Simulation summary

chromium platinum telluride CrPtTe4 (P2/m) by LDA (remark: doubtful: it includes the strain energy of another functional's geometry) => formation energy -0.17 eV/atom
magnesium chloride (MgCl2) (P4_2/mnm), biaxially strained by +1% in the (001) plane by PBEsol+D3 => volume 21.3 Å³/atom [measured: unstrained MgCl2 (P-3m1): volume 22.68 Å³/atom (diffraction)]